Calculated properties

PBE run on KNaH2Te2 (#6), under uniaxial strain of +3.6% in the [010] direction, other dimensions fixed finished: harmonic average of the effective mass of holes over crystal directions = 0.671 m₀, elastic strain energy = 0.539 meV atom⁻¹, uniaxial normal stress (compression negative) = 0.232 GPa
PBE run on Cd5SnS5Se (#156), at 0.5 GPa (remark: doubtful) finished: harmonic average of the effective mass of holes over crystal directions = 0.414 m₀
rev-vdW-DF2 run on Mo2Se3Te (#156) finished: harmonic average of the effective mass of holes over crystal directions = 1.263 m₀
PBE run on YScAl2N4 (Pmm2), -1.5% biaxial strain in the (100) plane finished: harmonic average of the effective mass of holes over crystal directions = 0.471 m₀, elastic strain energy = 7.463 meV atom⁻¹, half-trace of the in-plane stress tensor (compression negative) = -7.277 GPa
LDA+U+SOC run on half-Heusler TiCoSb (F-43m), at 2 GPa finished: harmonic average of the effective mass of holes over crystal directions = 0.815 m₀; vs measured: TiCoSb (half-Heusler C1b, F-43m) at ambient pressure: hole mass 1.9 m_e (single crystal, heavy holes, ARPES)
GLLB-SC run on Ge3Si3N8 (#9) (remark: doubtful) finished: harmonic average of the effective mass of holes over crystal directions = 1.388 m₀
AM05 run on MgGaAlO4 (#74), biaxial ε∥ = -1.5%, (001) plane (remark: doubtful) finished: harmonic average of the effective mass of holes over crystal directions = 1.918 m₀
PBEsol run on monoclinic hafnia, biaxial ε∥ = -2%, (001) plane (remark: doubtful) finished: harmonic average of the effective mass of holes over crystal directions = 2.916 m₀
PBE run on Ba3ZrHf2O9 (#123), biaxial ε∥ = -0.5%, (001) plane (remark: doubtful) finished: harmonic average of the effective mass of holes over crystal directions = 1.181 m₀
PBEsol run on La2S2Te (#139), at 4 GPa finished: harmonic average of the effective mass of holes over crystal directions = 0.315 m₀
r2SCAN+rVV10 run on cesium lithium chromate (#216) (remark: doubtful) finished: harmonic average of the effective mass of holes over crystal directions = 2.673 m₀
r2SCAN+SOC run on HfSi3C4 (P3m1) finished: harmonic average of the effective mass of holes over crystal directions = 0.443 m₀
PBEsol run on antifluorite lithium telluride, at 0.5 GPa finished: harmonic average of the effective mass of holes over crystal directions = 0.443 m₀
r²SCAN run on Ge5Si11 (Pm), -1% biaxial strain in the (001) plane finished: harmonic average of the effective mass of holes over crystal directions = 0.181 m₀, elastic strain energy = 2.943 meV atom⁻¹, half-trace of the in-plane stress tensor (compression negative) = -2.243 GPa
r²SCAN run on Ga6P5As (#21) finished: harmonic average of the effective mass of holes over crystal directions = 0.211 m₀
PBE run on La2LuTaO7 (#65) (remark: doubtful) finished: harmonic average of the effective mass of holes over crystal directions = 2.148 m₀
LDA run on MgPbSSe (R3m), -2.4% biaxial strain in the (11-20) plane, other dimensions held finished: harmonic average of the effective mass of holes over crystal directions = 0.242 m₀, elastic strain energy = 13.52 meV atom⁻¹, half-trace of the in-plane stress tensor (compression negative) = -4.245 GPa
r²SCAN run on cubic perovskite cesium cadmium fluoride (#221), biaxial ε∥ = +1%, (111) plane (remark: doubtful) finished: harmonic average of the effective mass of holes over crystal directions = 1.098 m₀
r2SCAN+D3(BJ) run on Mg3P2 (P-3m1) finished: harmonic average of the effective mass of holes over crystal directions = 0.355 m₀, arithmetic mean of the Voigt and Reuss shear moduli = 34.01 GPa, polycrystalline Young's modulus (Hill) = 87.75 GPa, elastic modulus C11 = 132.0 GPa, elastic modulus C12 = 60.48 GPa
WC run on SnGeO4 (#113) finished: harmonic average of the effective mass of holes over crystal directions = 1.490 m₀
PBEsol run on Mg2Cd4S3Se3 (#156), at 4 GPa finished: harmonic average of the effective mass of holes over crystal directions = 0.383 m₀
PBE run on α-quartz SiO2 (P3221) (remark: doubtful) finished: harmonic average of the effective mass of holes over crystal directions = 3.631 m₀
PBE+D3 run on Ga5Al3Se8 (#156), biaxial ε∥ = +1%, (0001) plane finished: harmonic average of the effective mass of holes over crystal directions = 0.268 m₀
r2SCAN+rVV10 run on ZrPdS4 (P2/m) finished: harmonic average of the effective mass of holes over crystal directions = 0.566 m₀, arithmetic mean of the Voigt and Reuss shear moduli = 22.00 GPa, polycrystalline Young's modulus (Hill) = 55.33 GPa, Poisson's ratio (Voigt–Reuss–Hill average) = 0.258